{"formula": "Sr2SeSO6", "sg": "Pm", "xc": "SevenNet-l3i5 (machine-learned potential)", "bulk modulus [GPa]": 44}
{"formula": "CaCd2P2", "sg": "P-3m1", "case": "+2% biaxial strain in the (0001) plane", "expt.": "unstrained CaCd2P2 (P-3m1): band gap 1.58 eV (powder, photoluminescence)", "xc": "PBEsol", "computed smallest direct gap [eV]": 0.782}